compound	space group	case	theory	remark	result	experimental value
FePtNi6	Pmm2	-0.5% equibiaxial strain in (001)	TPSS	-	density of electronic states g(E) within roughly 0.2 eV on either side of the Fermi level 1.257 states/eV per atom; degree of spin polarisation around E_F -72.13 %; highest spin magnetic moment among all atomic sites 2.968 μB	-
α-cobalt	P63/mmc	-	DFT-LDA	-	density of electronic states g(E) within roughly 0.2 eV on either side of the Fermi level 0.845 states/eV per atom; degree of spin polarisation around E_F -61.95 %; highest spin magnetic moment among all atomic sites 1.610 μB	ordered moment = 1.72 μB (for Co, 0 K, neutron diffraction)
AuCu2Sn	P-6m2	-	r2SCAN meta-GGA	-	density of electronic states g(E) within roughly 0.2 eV on either side of the Fermi level 0.391 states/eV per atom; average Fermi velocity 10.20 10⁵ m/s	-
EuRu2GaAs	I4mm	-	DFT (PBE)	doubtful	density of electronic states g(E) within roughly 0.2 eV on either side of the Fermi level 1.191 states/eV per atom; degree of spin polarisation around E_F 54.34 %	-
InGa3N3Sb	Pmm2	+1.6% uniaxial strain along [100], other dimensions held	DFT (PBE)	-	density of electronic states g(E) within roughly 0.2 eV on either side of the Fermi level 0.138 states/eV per atom; energy relative to the unstrained structure 2.275 meV/atom; longitudinal stress in uniaxial tension (+) or compression (−) 2.896 GPa	-
TiMo	R-3m	at 3 GPa	DFT (PBEsol)	-	density of electronic states g(E) within roughly 0.2 eV on either side of the Fermi level 1.246 states/eV per atom; average Fermi velocity 4.302 10⁵ m/s	-
hafnium lead carbide MAX phase	-	-	optB88-vdW	-	density of electronic states g(E) within roughly 0.2 eV on either side of the Fermi level 0.369 states/eV per atom	-
MnRu3	P2/m	keeping the MnFe3 lattice	WC	-	density of electronic states g(E) within roughly 0.2 eV on either side of the Fermi level 1.091 states/eV per atom; average Fermi velocity 3.293 10⁵ m/s; degree of spin polarisation around E_F 20.72 %; highest spin magnetic moment among all atomic sites 1.823 μB	-
ZrNb2IrSi4	Pm	-	DFT-LDA	-	density of electronic states g(E) within roughly 0.2 eV on either side of the Fermi level 0.442 states/eV per atom	-
Al	Im-3m	-	DFT (PBE)	-	density of electronic states g(E) within roughly 0.2 eV on either side of the Fermi level 0.432 states/eV per atom; energy relative to hcp 64.49 meV/atom	-
Bi2Te3-type indium(III) telluride	-	-	r2SCAN+rVV10	-	density of electronic states g(E) within roughly 0.2 eV on either side of the Fermi level 0.228 states/eV per atom	-
ScIn2P2As	P-6m2	-	PBE+D3(BJ)	-	density of electronic states g(E) within roughly 0.2 eV on either side of the Fermi level 0.122 states/eV per atom	-
ScZn5	P6/mmm	-	DFT (PBEsol)	-	density of electronic states g(E) within roughly 0.2 eV on either side of the Fermi level 0.384 states/eV per atom	-
Cs2HgPBr6	P4/mmm	-	WC	-	density of electronic states g(E) within roughly 0.2 eV on either side of the Fermi level 0.128 states/eV per atom	-
La2RuAlO6	P4/mmm	pressurized to 6 GPa	DFT (PBEsol)	-	density of electronic states g(E) within roughly 0.2 eV on either side of the Fermi level 0.341 states/eV per atom; degree of spin polarisation around E_F -5.13 %; highest spin magnetic moment among all atomic sites 0.115 μB	-
WMoBi2I2	P-6m2	-	rev-vdW-DF2	-	density of electronic states g(E) within roughly 0.2 eV on either side of the Fermi level 1.036 states/eV per atom	-
GaB2N2P	P3m1	-	DFT-LDA	-	density of electronic states g(E) within roughly 0.2 eV on either side of the Fermi level 0.131 states/eV per atom	-
CuMgSe2	R3m	uniaxial strain ε = +1% along [0001]	r2SCAN meta-GGA	-	density of electronic states g(E) within roughly 0.2 eV on either side of the Fermi level 0.574 states/eV per atom; average Fermi velocity 3.581 10⁵ m/s	-
TiN (titanium nitride)	-	-	WC	-	density of electronic states g(E) within roughly 0.2 eV on either side of the Fermi level 0.422 states/eV per atom; average Fermi velocity 7.064 10⁵ m/s	-
SiC3	Pmm2	pressurized to 4 GPa	PBE+D3	-	density of electronic states g(E) within roughly 0.2 eV on either side of the Fermi level 0.054 states/eV per atom	-
LiTa2S4	-	sheet	DFT (PBE)	-	density of electronic states g(E) within roughly 0.2 eV on either side of the Fermi level 0.343 states/eV per atom	-
AgInBi	Imm2	+1% uniaxial strain along [010]	WC	-	density of electronic states g(E) within roughly 0.2 eV on either side of the Fermi level 0.427 states/eV per atom; average Fermi velocity 9.294 10⁵ m/s	-
CoAg2Al	P3m1	pressurized to 15 GPa	DFT (PBE)	-	density of electronic states g(E) within roughly 0.2 eV on either side of the Fermi level 0.571 states/eV per atom; average Fermi velocity 4.393 10⁵ m/s; degree of spin polarisation around E_F -22.47 %; highest spin magnetic moment among all atomic sites 0.831 μB	-
bcc barium	-	-	revPBE	-	density of electronic states g(E) within roughly 0.2 eV on either side of the Fermi level 1.322 states/eV per atom; G_Hill 5.56 GPa; VRH Young's modulus 13.26 GPa; elastic constant C11 10.07 GPa; elastic constant C12 5.73 GPa; elastic constant C44 10.23 GPa	shear modulus = 4.84 GPa, Young's modulus = 12.8 GPa (bcc, 300 K, annealed), C11 = 12.6 GPa (single crystal), C12 = 8 GPa (single crystal), C44 = 9.5 GPa (300 K, inelastic neutron scattering)